Calculated properties

According to PET-OMat-S (machine-learned potential), In2AlSb3 in I-4m2 (+1% biaxial strain in the (001) plane) has a mean atomic volume of 34.6 Å³ per atom.

According to DFT (PBE), CoPtNi in Imm2 (+1% biaxial strain in the (001) plane) has a mean atomic volume of 12.8 Å³ per atom.

At the PET-OMAD-S (machine-learned potential) level, HfTaN2 in P-6m2 (+1% uniaxial strain along [0001]) shows a mean atomic volume of 10.9 Å³ per atom.

According to PET-OMat-S (machine-learned potential), W3MoO12 in P4/mmm (-1% biaxial strain in the (110) plane) has a mean atomic volume of 14.1 Å³ per atom.

At the MACE-MPA-0 (machine-learned potential) level, SnSiO4 in C2 shows a mean atomic volume of 18.8 Å³ per atom.

According to DFT (PBEsol), MoNbN2 in P4/mmm has a mean atomic volume of 10.2 Å³ per atom.

At the r2SCAN meta-GGA level, Sr2HfPbO6 in Pmm2 shows a mean atomic volume of 14.5 Å³ per atom.

According to MACE-MPA-0 (machine-learned potential), Pt4SiGe3 in Pm (-1% biaxial strain in the (010) plane) has a mean atomic volume of 16.3 Å³ per atom.

According to PBE+D3(BJ), AlB3N4 in Pmm2 (at 8 GPa) has a mean atomic volume of 8.6 Å³ per atom.

According to r2SCAN meta-GGA, MoV3O8 in Cm (at 3 GPa) has a mean atomic volume of 11.2 Å³ per atom.

According to rev-vdW-DF2, Pb4C3Ge in Amm2 has a mean atomic volume of 23.0 Å³ per atom.

According to r2SCAN meta-GGA, Ta2NbC3 in P-6m2 (-3% uniaxial strain along [0001]) has a mean atomic volume of 12.9 Å³ per atom.

At the DFT (PBEsol) level, corundum-type Mg4Ta2O9 in P-3c1 shows a mean atomic volume of 10.8 Å³ per atom. In the lab, it shows a volume of 10.82 Å³/atom (diffraction).

At the DFT (PBE) level, Zr3ScN in Cmcm shows a mean atomic volume of 19.3 Å³ per atom.

According to DFT (PBE), Tl2Al in I4/mmm has a mean atomic volume of 26.8 Å³ per atom.

According to WC, TiNiSi4 in Amm2 (at 4 GPa) has a mean atomic volume of 12.8 Å³ per atom.